Calculated properties

HSE06 predicts that VNbMoP$_3$ (R3) ((0001) plane strained biaxially by +0.8%) has an average volume per atom of 14 Å^3/atom.
r²SCAN predicts that Ag$_3$PdNi (P2/m) (external pressure of 8 GPa) (remark: doubtful) has an average volume per atom of 15 Å^3/atom.
rVV10 gives CoPtSe4 (P2/m) an average volume per atom of 20 Å^3/atom.
HSE06 gives MgLa$_2$TiO$_6$ (C2/m) an average volume per atom of 12 Å^3/atom. When MgLa2TiO6 (P21/c) is measured, the volume is 12.10 Å³/atom (diffraction).
HISS predicts that Ba$_2$CrNbS$_4$O$_2$ (I4/mmm) (remark: not the ground state) has an average volume per atom of 19 Å^3/atom.
PET-OMat-S (machine-learned potential) gives Ti$_6$ZnSi (P-6m2) an average volume per atom of 16 Å^3/atom.
GGA-PBEsol gives cubic SrFeO$_3$ ((110) plane strained biaxially by -3%) an average volume per atom of 10 Å^3/atom.
SevenNet-l3i5 (machine-learned potential) predicts that LiZn$_2$GaSe$_4$ (I-42m) has an average volume per atom of 24 Å^3/atom.
r2SCAN+D3(BJ) predicts that ordered CsLaS$_{0.5}$Se$_{1.5}$ (P3m1) has an average volume per atom of 35 Å^3/atom.
r²SCAN predicts that Ni2P (P-62m) has an average volume per atom of 11 Å^3/atom. Experimentally, it has a volume of 11.17 Å³/atom (diffraction).
rev-vdW-DF2 gives MgPbSn$_2$Te$_4$ (P2/m) an average volume per atom of 33 Å^3/atom.
r2SCAN+SOC predicts that Zn$_3$Al (Pm-3m) has an average volume per atom of 15 Å^3/atom.
GGA-PBEsol predicts that HfSi (Cmcm) has an average volume per atom of 17 Å^3/atom. Experiment gives HfSi (Pnma) a volume of 16.97 Å³/atom (diffraction).
r²SCAN gives Ca$_3$FeCu$_2$O$_6$ (C2/m) an average volume per atom of 12 Å^3/atom.
GGA-PBEsol predicts that Li$_5$H$_4$F (C2/m) has an average volume per atom of 8 Å^3/atom.
MACE-MPA-0 (machine-learned potential) gives ordered CuGa$_{0.25}$Al$_{0.75}$ (P4/mmm) an average volume per atom of 14 Å^3/atom.
PET-OMat-S (machine-learned potential) predicts that MoSi2-type Ti$_2$Pd (I4/mmm) has an average volume per atom of 16 Å^3/atom. In experiments on it, the volume is 16.00 Å³/atom (diffraction).
r²SCAN gives MgScTiCSn (Pmmm) (+1.5% strain applied along the [010] axis) an average volume per atom of 17 Å^3/atom.
SCAN+rVV10 gives HfO2 (Pca21) an average volume per atom of 11 Å^3/atom. In experiments on HfO2 (P21/c), the volume is 11.53 Å³/atom (diffraction).
SevenNet-0 (machine-learned potential) gives YScInAl (P4mm) an average volume per atom of 23 Å^3/atom.
PET-MAD-S 1.6 (machine-learned potential) predicts that SnSi7 (Amm2) has an average volume per atom of 22 Å^3/atom.
SCAN predicts that Ag$_2$Au (I4/mmm) ((001) plane strained biaxially by +2%) has an average volume per atom of 17 Å^3/atom.
PET-OMAD-S (machine-learned potential) predicts that ordered In$_{0.25}$Ga$_{0.75}$P$_{0.25}$Sb$_{0.75}$ (P3m1) (-1% strain applied along the [1-100] axis) has an average volume per atom of 28 Å^3/atom.
GGA-PBEsol predicts that CdSe (P42/mnm) has an average volume per atom of 30 Å^3/atom. In experiments on CdSe (P63mc), the volume is 28.05 Å³/atom (diffraction).
GGA-PBEsol gives Mg3Hg3S4Se2 (P4mm) an average volume per atom of 20 Å^3/atom.
GGA-PBEsol predicts that ordered Ba$_{0.5}$Sr$_{0.5}$O$_2$ (Cmmm) ((100) plane strained biaxially by +1%) has an average volume per atom of 15 Å^3/atom.
r²SCAN predicts that CuSiP$_2$ (I-42d) has an average volume per atom of 18 Å^3/atom.
LDA predicts that Cu$_7$Si (Fm-3m) has an average volume per atom of 11 Å^3/atom.
SevenNet-0 (machine-learned potential) gives Nb$_2$Ti$_2$CN$_2$ (Imm2) an average volume per atom of 12 Å^3/atom.
GGA-PBEsol predicts that NaBeAs (P-6m2) has an average volume per atom of 19 Å^3/atom. Measurements on NaBeAs (P63/mmc) find a volume of 18.85 Å³/atom (diffraction).
BLYP gives Ta2ZrC3 (P4/nmm) an average volume per atom of 12 Å^3/atom.
r2SCAN+D3(BJ)-ATM predicts that Cs$_3$TlCl$_4$ (I4/mmm) has an average volume per atom of 40 Å^3/atom.